compound & symmetry & system & experiment & functional & remark & result \\
\hline
Sn$_3$In & #139 & Pb on the In site, sublattice concentration 1/8 & - & HSE & doubtful & DOS near E$_F$ (about ±0.4 eV) 0.422 states/eV per atom \\
MoSi2-type PdTi$_2$ & #139 & Ir on the Ti site, sublattice concentration 1/18 & - & HISS & - & DOS near E$_F$ (about ±0.4 eV) 0.508 states/eV per atom \\
CV$_2$ & #164 & Cd on the vanadium site, sublattice concentration 1/18 & - & r2SCAN+SOC & - & DOS near E$_F$ (about ±0.4 eV) 0.525 states/eV per atom \\
1T-PdTe$_2$ & - & Ge on the Pd site, sublattice concentration 1/9 & - & r²SCAN & doubtful & DOS near E$_F$ (about ±0.4 eV) 0.433 states/eV per atom \\
In$_2$Ni$_3$Co$_3$ & #38 & - & - & GGA-PBEsol & - & DOS near E$_F$ (about ±0.4 eV) 1.269 states/eV per atom; near-E$_F$ spin polarization -59.30 %; largest on-site spin moment 1.401 μ_B \\
Al$_8$InSr$_5$ & #166 & - & - & r²SCAN & - & DOS near E$_F$ (about ±0.4 eV) 0.423 states/eV per atom \\
1T-PtSe$_2$ & #164 & Ge on the Pt site, sublattice concentration 1/9 & - & OFR2 & - & DOS near E$_F$ (about ±0.4 eV) 0.164 states/eV per atom \\
TaMo3Se6Te2 & P-6m2 & - & - & rMS-RPBEl & - & DOS near E$_F$ (about ±0.4 eV) 0.261 states/eV per atom \\
Sn$_2$NbTe$_2$S$_2$Se$_2$ & #8 & - & - & OFR2 & - & DOS near E$_F$ (about ±0.4 eV) 0.326 states/eV per atom \\
ZrWMo2S8 & P-6m2 & Fe substituting for Mo, 1 in 6 & - & r2SCAN+rVV10 & - & DOS near E$_F$ (about ±0.4 eV) 0.228 states/eV per atom; near-E$_F$ spin polarization 36.53 %; net spin magnetization integrated over the cell 1.962 μ_B; largest on-site spin moment 1.746 μ_B \\
CuPt$_7$ & #225 & - & - & DFT-LDA & - & DOS near E$_F$ (about ±0.4 eV) 1.187 states/eV per atom \\
Ni$_7$W$_6$ & #166 & - & - & r2SCAN+rVV10 & - & DOS near E$_F$ (about ±0.4 eV) 1.010 states/eV per atom \\
Al$_6$Ni$_3$CoRu$_2$ & #99 & neutral Ni vacancy (next to 8 Al, 1 Co and 5 Ni), 48-atom supercell & - & GGA-PBEsol & - & DOS near E$_F$ (about ±0.4 eV) 0.461 states/eV per atom \\
ZnSr$_4$Ba & #123 & Ga on the Zn site, sublattice concentration 1/4 & - & r²SCAN & - & DOS near E$_F$ (about ±0.4 eV) 1.129 states/eV per atom \\
hexagonal MgB$_2$ & - & P on the B site, sublattice concentration 1/48 & - & r2SCAN+rVV10 & - & DOS near E$_F$ (about ±0.4 eV) 0.205 states/eV per atom \\
HfZrZn4 & F-43m & Y substituting for Hf, 1 in 4 & - & HSE & - & DOS near E$_F$ (about ±0.4 eV) 0.745 states/eV per atom \\
Mo$_2$NbSi$_6$ & #21 & neutral Nb antisite on the Mo site, 36-atom supercell & - & HSE & - & DOS near E$_F$ (about ±0.4 eV) 0.217 states/eV per atom \\
LaFeSi3 & I4mm & neutral Fe vacancy, 25-atom cell & - & r²SCAN & - & DOS near E$_F$ (about ±0.4 eV) 0.408 states/eV per atom \\
Ca2Pd4PAs3 & P-4m2 & neutral Ca interstitial, 40-atom cell & - & HSE12 & - & DOS near E$_F$ (about ±0.4 eV) 0.269 states/eV per atom \\
TiS & #194 & Sc on the Ti site, sublattice concentration 1/18 & - & r2SCAN+rVV10 & - & DOS near E$_F$ (about ±0.4 eV) 0.610 states/eV per atom \\
ordered Hf$_{0.25}$Zr$_{0.75}$Se$_{1.5}$Te$_{0.5}$ & #156 & neutral Se self-interstitial, 36-atom supercell & - & optB88-vdW & - & DOS near E$_F$ (about ±0.4 eV) 0.251 states/eV per atom \\
Ti$_2$HfGe$_2$ & #127 & neutral Hf vacancy, 30-atom supercell & - & r2SCAN+SOC & - & DOS near E$_F$ (about ±0.4 eV) 0.687 states/eV per atom \\
SnMnSe$_4$ & - & neutral Se vacancy (next to 1 Mn and 2 Sn) in a sheet, 36-atom supercell & - & GGA-PBEsol & - & DOS near E$_F$ (about ±0.4 eV) 0.309 states/eV per atom; near-E$_F$ spin polarization -25.69 %; largest on-site spin moment 2.943 μ_B \\
ReFe$_{18}$Ge$_{17}$ & #189 & - & - & MS-B86bl & - & DOS near E$_F$ (about ±0.4 eV) 0.679 states/eV per atom; near-E$_F$ spin polarization -23.90 %; largest on-site spin moment 1.741 μ_B \\
PtCaAs & #187 & - & - & r²SCAN & doubtful & DOS near E$_F$ (about ±0.4 eV) 0.400 states/eV per atom \\
Al$_2$Ti & #194 & - & - & r2SCAN+rVV10 & - & DOS near E$_F$ (about ±0.4 eV) 0.433 states/eV per atom \\
Cu$_4$AuLa & #216 & - & - & WC & - & DOS near E$_F$ (about ±0.4 eV) 0.464 states/eV per atom \\
MnN & I4/mmm & - & MnN (theta-MnN, tetragonally distorted NaCl type, I4/mmm): ordered moment = 3.3 μB (for Mn, 300 K, neutron powder diffraction) & r²SCAN & - & DOS near E$_F$ (about ±0.4 eV) 0.302 states/eV per atom; largest on-site spin moment 3.445 μ_B \\
GaRh$_9$W$_2$ & #123 & Ta on the W site, sublattice concentration 1/8 & - & r2SCAN+SOC & - & DOS near E$_F$ (about ±0.4 eV) 0.658 states/eV per atom \\
ZnMn$_8$Ti$_2$Hf & #156 & W on the Mn site (next to 3 Hf, 6 Mn and 3 Ti), 4.17% W doping & - & r²SCAN & - & DOS near E$_F$ (about ±0.4 eV) 1.035 states/eV per atom \\
TaNbC2 & P-6m2 & N substituting for C (next to 3 Nb and 2 Ta), 1 in 16 & - & HISS & doubtful & DOS near E$_F$ (about ±0.4 eV) 0.309 states/eV per atom \\
filled skutterudite Pt$_4$SrGe$_{12}$ & - & Si on the Ge site, 4.17% Si doping & - & HSE & - & DOS near E$_F$ (about ±0.4 eV) 0.400 states/eV per atom \\